{"formula": "cubic SrTiO3", "sg": "Pm-3m", "case": "-4.5% biaxial strain in the (001) plane, other dimensions held", "xc": "PBE", "remark": "without LO-TO splitting", "highest optical phonon frequency at Γ [1/cm]": 652, "experiment": "unstrained SrTiO3 (cubic perovskite, Pm-3m): highest zone-centre phonon = 544 cm⁻¹ (single crystal, 300 K, infrared ellipsometry)"}